Crystal  Symmetry  System  Theory  Remark  Result  measured
Cs1 Te2 Ti1  C2/c, No. 15  -  r²SCAN+D3(BJ)  -  calculated largest spacing between adjacent energy levels near the Fermi level 0.899 eV; calculated highest occupied to lowest unoccupied eigenvalue gap 0.899 eV  -
Mg1 O8 Zn7  C2/m, No. 12  neutral oxygen interstitial, supercell size: 48 atoms  HISS  -  calculated largest spacing between adjacent energy levels near the Fermi level 4.277 eV; calculated highest occupied to lowest unoccupied eigenvalue gap 4.277 eV  -
Br1 I1 Nb1 Se2  P-1, No. 2  sulfur-on-iodine substitution, 1 in every 6 substituted  DFT-LDA  doubtful  calculated largest spacing between adjacent energy levels near the Fermi level 0.401 eV  -
As1 S6 Sb3  -  selenium-on-sulfur substitution (site 4 of 6) in a sheet, 1 in every 18 substituted  TASK  -  calculated largest spacing between adjacent energy levels near the Fermi level 1.550 eV; calculated highest occupied to lowest unoccupied eigenvalue gap 1.550 eV  -
hafnium zirconate  I4_1/amd, No. 141  neutral antisite zirconium on the hafnium sublattice, supercell size: 24 atoms  HSE  -  calculated largest spacing between adjacent energy levels near the Fermi level 5.100 eV; calculated highest occupied to lowest unoccupied eigenvalue gap 5.100 eV  -
Cu2 Mg1 S4 Si1  Pmn2_1, No. 31  -  DFT-LDA  -  calculated largest spacing between adjacent energy levels near the Fermi level 1.655 eV; calculated highest occupied to lowest unoccupied eigenvalue gap 1.655 eV  band gap 3.2 eV (powder, UV/Vis/NIR diffuse reflectance)
Ga1 Ir1 Ti1 Zn1  F-43m, No. 216  -  r²SCAN  -  calculated largest spacing between adjacent energy levels near the Fermi level 0.416 eV; calculated highest occupied to lowest unoccupied eigenvalue gap 0.416 eV  -
zinc-blende InP  F-43m  Co substituting for In, 1 in 16  HSE  doubtful  calculated largest spacing between adjacent energy levels near the Fermi level 1.244 eV; total magnetization of the cell 2 μ_B  undoped InP (cubic (-43m), F-43m): band gap 1.35 eV
Cd5 Hg1 S4 Se2  P3m1, No. 156  -  HSE  -  calculated largest spacing between adjacent energy levels near the Fermi level 1.293 eV; calculated highest occupied to lowest unoccupied eigenvalue gap 1.293 eV  -
wurtzite magnesium telluride  -  rhodium-on-magnesium substitution, 1 in every 18 substituted  HSE  -  calculated largest spacing between adjacent energy levels near the Fermi level 1.686 eV; calculated highest occupied to lowest unoccupied eigenvalue gap 1.686 eV; total magnetization of the cell 3 μ_B; largest atomic spin magnetic moment 1.831 μ_B  undoped MgTe (β, wurtzite, P63mc): band gap 3.49 eV (direct)
Li1 S2 Sb1  R-3, No. 148  neutral sulfur vacancy (6-fold site), supercell size: 48 atoms  HISS  -  calculated largest spacing between adjacent energy levels near the Fermi level 1.643 eV; calculated highest occupied to lowest unoccupied eigenvalue gap 1.643 eV  -
Ga2 Ge1 O5  Pnnm, No. 58  -  HSE  -  calculated largest spacing between adjacent energy levels near the Fermi level 4.494 eV; calculated highest occupied to lowest unoccupied eigenvalue gap 4.494 eV  -
Ba1 Cu1 Se3 Y1  Cmcm, No. 63  cesium-on-barium substitution, 1 in every 6 substituted  HSE  -  calculated largest spacing between adjacent energy levels near the Fermi level 1.871 eV; calculated highest occupied to lowest unoccupied eigenvalue gap 0.000 eV  -
Mo4 S3 Se2 Te3  Pm, No. 6  neutral molybdenum vacancy (next to 4 S and 2 Te), supercell size: 24 atoms  HSE  -  calculated largest spacing between adjacent energy levels near the Fermi level 0.377 eV; calculated highest occupied to lowest unoccupied eigenvalue gap 0.377 eV  -
TlMnSbI6  P312  neutral I vacancy, 27-atom cell  r²SCAN  doubtful: the moment doesn't fit the electron count, so bands are partly filled on this k-mesh  calculated largest spacing between adjacent energy levels near the Fermi level 0.859 eV; calculated highest occupied to lowest unoccupied eigenvalue gap 0.000 eV  -
Lu2 O4 Zn1  C2/m, No. 12  -  HSE  -  calculated largest spacing between adjacent energy levels near the Fermi level 4.420 eV; calculated highest occupied to lowest unoccupied eigenvalue gap 4.420 eV  -
Rb1 S1 Tl1  C2/m, No. 12  -  r²SCAN+D3(BJ)  -  calculated largest spacing between adjacent energy levels near the Fermi level 1.765 eV; calculated highest occupied to lowest unoccupied eigenvalue gap 1.765 eV  -
Cd2 Hg2 S1 Te3  Pmm2, No. 25  selenium-on-tellurium substitution (site 1 of 3), 1 in every 12 substituted  HSE  -  calculated largest spacing between adjacent energy levels near the Fermi level 0.588 eV; calculated highest occupied to lowest unoccupied eigenvalue gap 0.588 eV  -
Al1 In2 N4 Sc1  P2/m, No. 10  germanium-on-aluminum substitution, 1 in every 4 substituted  HSE  -  calculated largest spacing between adjacent energy levels near the Fermi level 0.828 eV; calculated highest occupied to lowest unoccupied eigenvalue gap 0.000 eV  -
AlB4P3As2  R3m  N substituting for As (4-fold site), 1 in 14  evGW@r²SCAN  -  calculated largest spacing between adjacent energy levels near the Fermi level 0.930 eV; calculated highest occupied to lowest unoccupied eigenvalue gap 0.930 eV  -
Mg2 O6 Sb1 Sc1  R3, No. 146  neutral oxygen vacancy (site 2 of 2), supercell size: 40 atoms  HSE  -  calculated largest spacing between adjacent energy levels near the Fermi level 3.239 eV; calculated highest occupied to lowest unoccupied eigenvalue gap 3.239 eV  -
barium cobalt tantalate  P-3m1, No. 164  -  HSEsol  -  calculated largest spacing between adjacent energy levels near the Fermi level 3.054 eV; calculated highest occupied to lowest unoccupied eigenvalue gap 3.054 eV; largest atomic spin magnetic moment 2.712 μ_B  -
Cs1 Cu1 Se2 Zn1  Cmme, No. 67  sulfur-on-selenium substitution, S doping level: 25%  r²SCAN+rVV10  -  calculated largest spacing between adjacent energy levels near the Fermi level 2.234 eV; calculated highest occupied to lowest unoccupied eigenvalue gap 2.234 eV  -
Al2 As1 In2 P3  Cmm2, No. 35  -  HSE  -  calculated largest spacing between adjacent energy levels near the Fermi level 1.958 eV; calculated highest occupied to lowest unoccupied eigenvalue gap 1.958 eV  -
Al3 As2 In1 Sb2  Cmm2, No. 35  -  HSE  -  calculated largest spacing between adjacent energy levels near the Fermi level 1.160 eV; calculated highest occupied to lowest unoccupied eigenvalue gap 1.160 eV  -
MgCdZn2O4  I-4m2  Hg substituting for Cd, 1 in 5  TPSSh  -  calculated largest spacing between adjacent energy levels near the Fermi level 0.717 eV; calculated highest occupied to lowest unoccupied eigenvalue gap 0.717 eV  -
orthorhombic lanthanum orthotantalate  -  -  TASK  -  calculated largest spacing between adjacent energy levels near the Fermi level 4.589 eV; calculated highest occupied to lowest unoccupied eigenvalue gap 4.589 eV  -
Hf1 S8 Ti2 Zr1  -  sheet  optB88-vdW  -  calculated largest spacing between adjacent energy levels near the Fermi level 0.551 eV; calculated highest occupied to lowest unoccupied eigenvalue gap 0.551 eV  -
ZrTiSnS6  -  Br substituting for S (site 1 of 2) in a sheet, 1 in 24  HSEsol  -  calculated largest spacing between adjacent energy levels near the Fermi level 1.017 eV; largest atomic spin magnetic moment 0.205 μ_B  -
Hf2 S10 V1 Zr2  P3m1, No. 156  -  HSE06+D3(BJ)  doubtful  calculated largest spacing between adjacent energy levels near the Fermi level 0.312 eV; calculated highest occupied to lowest unoccupied eigenvalue gap 0.312 eV  -
Br6 Cd1 K4  R-3c, No. 167  neutral bromine vacancy, supercell size: 44 atoms  HSE  -  calculated largest spacing between adjacent energy levels near the Fermi level 2.722 eV; calculated highest occupied to lowest unoccupied eigenvalue gap 1.158 eV; total magnetization of the cell 1 μ_B; largest atomic spin magnetic moment 0.258 μ_B  -
Cd1 S3 Se1 Zn3  Amm2, No. 38  -  r²SCAN+D3(BJ)-ATM+SOC  -  calculated largest spacing between adjacent energy levels near the Fermi level 1.581 eV; calculated highest occupied to lowest unoccupied eigenvalue gap 1.581 eV  -